| crystal | space group | experimental value | method | remark | result |
|---|---|---|---|---|---|
| rhombohedral TiF3 | - | - | vdW-DF2 | - | magnetic moment 0.25 μB/atom |
| SrMgF4 | P21 | - | revTPSS | - | calculated band gap 7.07 eV |
| monoclinic Cu2GeS3 | Cc | - | optB88-vdW | - | elastic constant C33 124 GPa; elastic constant C44 26.1 GPa; elastic constant C66 36.8 GPa |
| rutile NiF2 | - | a = 4.65, c = 3.08 Å (rutile) | r2SCAN+D3 | - | lattice constant a 4.636 Å; lattice constant c 3.057 Å |
| Fe3Si | Fm-3m | C11 = 232 GPa (single crystal, 293 K, ultrasonic), C12 = 156 GPa (single crystal, 293 K, ultrasonic), C44 = 135 GPa (single crystal, 293 K, ultrasonic) | PBE0 | in the listed cell's axes, as a mean over any domains of the calculated R-3m structure | elastic constant C11 180 GPa; elastic constant C12 98.4 GPa; elastic constant C13 98.4 GPa; elastic constant C33 180 GPa; elastic constant C44 137 GPa; elastic constant C66 137 GPa |
| D022 TaAl3 | I4/mmm | volume = 15.75 Å³/atom (293 K, diffraction) | B3LYP | - | volume 16.0 Å³/atom |
| wolframite-type MgWO4 | P2/c | bulk modulus = 160 GPa (wolframite, powder, high-pressure x-ray diffraction) | revPBE+D3, under hydrostatic pressure | - | bulk modulus 139 GPa |
| Ni3(BO3)2 kotoite | - | - | PBE+D3 | D3 may have made this false; of the electrons alone, at long wavelengths | refractive index 2.53; birefringence 0.159 |
| SrGa2O4 | P21/c | - | HSE06+D3 | of the electrons alone, at long wavelengths | refractive index 1.75; birefringence 0.0382 |
| tetragonal PbTiO3 | P4mm | formation enthalpy = -1195 kJ/mol (298 K) | DFT-PBEsol | - | formation energy -2.38 eV/atom |
| ZnSc2S4 thiospinel | - | band gap = 2.1 eV (spinel) | DFT-HSE06 | - | calculated least direct gap 1.59 eV |
| Eu3S4 | I-43d | - | vdW-DF-cx | - | formation energy -2.12 eV/atom |
| scheelite-type BaMoO4 | I41/a | - | DFT-PBE | the highest of several in any direction | LO phonon at Γ 880 cm⁻¹ |
| δ-MoN | P63mc | bulk modulus = 345 GPa (powder, synchrotron X-ray diffraction in a diamond anvil cell) | optB86b-vdW | - | bulk modulus 351 GPa |
| Cu2MgSiS4 | Pmn21 | band gap = 3.2 eV (orthorhombic) | HSEsol | - | calculated band gap 3.08 eV |
| spinel CuRh2S4 | - | a = 9.72 Å (spinel) | PBE+D3 | - | lattice constant a 9.749 Å |